DFT results

Rh₂TiGe(102) surface (I4/mmm, #139) was studied in DFT (r2SCAN), where its surface formation energy equals 1.90 J/m².
Within r²SCAN+rVV10, GaHfSe₃ (P3̄m1, #164) (element: Se) is found to have a Se vacancy formation energy E_vac at the surface of 4.09 eV.
SrCuBeGaSe₄ (P3₁, #144) was studied in hybrid DFT (HSE06), where its theoretical smallest direct gap equals 2.70 eV.
Within DFT (r2SCAN), AcNiC₂ (Cc, #9) is found to have a B_0 of 126 GPa.
Ge₂Si₁₁ (Pnma, #62) was studied in hybrid DFT (HSE06), where its cell volume per atom equals 20.7 Å³/atom.
Within HSEsol, Cd16PbGe15As32 (P-4) is found to have a cell volume per atom of 24.9 Å³/atom.
NaCrTiO₄ (Pmmn, #59) (element: Na, temperature: 600, vacancies: 2) was studied in PET-OMat corrected by r²SCAN, by classical dynamics, where its base-10 logarithm of the sodium tracer diffusivity D* (or its upper bound) at 600 K and 2% vacancies on the Na sublattice, by MD using a DFT-corrected machine-learning potential equals -5.02 cm²/s, its log₁₀ σ_Na (ionic, 600 K, 2% of Na sites vacant, value or upper limit) equals -0.18 log₁₀ of S/cm and its E_a for Na diffusion (2% Na-site vacancies, DFT-corrected MLIP-MD) equals 0.19 eV.
Within DFT (r2SCAN), Ta₄₁Sb₈Se₈ (P4/mmm, #123) is found to have a ΔH_f of -0.24 eV/atom.
Sc₃NbO (Pm3̄m, #221) was studied in DFT (r2SCAN), where its theoretical band gap equals 0.00 eV.
Within DFT (r2SCAN), Hf₂Si₂AsTe (Pmna, #53) is found to have a B_0 of 106 GPa.
Ni4Al4O4(AsO3)(AsO4)3 (P1) was studied in r²SCAN+U, where its largest atomic magnetic moment equals 1.71 μB, its μ_0M_s equals 0.00 T and its ferromagnetic stabilization energy relative to the lowest competing magnetic order equals -3.9 meV per magnetic atom.
Within BEEF-vdW, on RPBE's structures, Pd₈Zn₃Al₄Ge(110) surface (Pm3̄m, #221) (slab: large) is found to have an E_ads(H) from BEEF-vdW of 0.06 eV, a BEEF-vdW adsorption energy of CO of -0.49 eV and a BEEF-vdW adsorption energy difference E_ads(H) − E_ads(CO) of 0.55 eV.
NbBO4 (I41/amd) was studied in hybrid DFT (HSE06), where its theoretical band gap equals 4.30 eV.
CsGaO₂ (I4̄2d, #122) was studied in r²SCAN+rVV10, where its theoretical smallest direct gap equals 3.99 eV.
Si₁₆C₁₅N (Pm, #6) was studied in DD-r²SCANH, where its theoretical band gap equals 1.38 eV.
Pr₂SeS₂ (Pnma, #62) was studied in HSE06+D3 (remark: 4f levels left out), where its theoretical band gap equals 1.10 eV.
Within DFT (r2SCAN), Li₂YAu₄ (I4/mmm, #139) is found to have a shear modulus G of 24 GPa and an E of 66 GPa.
Within r²SCAN+rVV10, the (111) surface of Os2TaAl (Fm-3m) is found to have a surface formation energy of 4.10 J/m².
Within DFT (r2SCAN), bixbyite-type V₂O₃ is found to have a ΔH_f of -2.63 eV/atom. Experiment gives V2O3 (R-3c) a formation enthalpy of -1300 kJ/mol (298 K).
Within DFT (r2SCAN), Zn2GeS4 (I-42m) is found to have a B_0 of 47 GPa.
Within HSEsol, Cs4CuInGe2S8 (C2) is found to have a theoretical smallest direct gap of 3.45 eV, a bandgap calculated with spin–orbit coupling (SOC) of 3.35 eV, a crystal density of 3.80 g/cm3 and a decomposition energy (negative if stable) of 76 meV per atom.
Within DFT (r2SCAN), Ir₁₅Ga₁₆ (R3̄m, #166) is found to have a cell volume per atom of 14.2 Å³/atom.
Within DFT-LDA, CaF2-type NiSi₂ is found to have a cell volume per atom of 12.8 Å³/atom. When it is measured, the volume is 13.17 Å³/atom (diffraction).
BiCuW₂O₈ (P2/c, #13) was studied in hybrid DFT (HSE06), where its theoretical band gap equals 2.35 eV. When BiCuW2O8 (P1) is measured, the band gap is 1.8 eV (powder, UV-visible absorption).
Within DFT (r2SCAN), RbSc19Zr4O4 (P-6m2) is found to have a Wulff area ratio A_{hkl}/A_total for the dominant form of 84 %, a crystal elongation from the Wulff construction of 1 and a sphericity (Wulff construction) of 0.44.
Within DFT (r2SCAN), Co₅Rh₆Ge(202̄1) surface (P3̄m1, #164) is found to have a surface formation energy of 1.77 J/m².
Mo3Ru2Ir2Zn3 (C2/m) was studied in DFT (r2SCAN), where its ΔH_f equals -0.15 eV/atom.
The (101) surface of Ba6Al2O9 (I4/m) was studied in band alignment in G0W0 (on r²SCAN's bands), where its E_vac − E_VBM (G0W0, lowest-energy surface) equals 5.72 eV and its depth of the G0W0 quasiparticle conduction band edge below the vacuum level equals 1.14 eV.
Within hybrid DFT (HSE06), RbCuThSeS₂ (Cmcm, #63) is found to have a theoretical band gap of 2.83 eV.
Within r²SCAN+rVV10, Ga₇Se₁₀ (C2, #5) is found to have a shear modulus G of 15 GPa and an E of 37 GPa.
LaPt₃Au₂ (R3m, #160) was studied in DFT-LDA, where its crystal density equals 17.17 g/cm3, its decomposition energy (negative if stable) equals 9 meV per atom and its electronic DOS g(E_F) equals 0.39 per eV per atom.
Ti₆O₁₁ (C2/m, #12) was studied in DFT (r2SCAN), where its magnetic moment equals 0.00 μ_B/atom.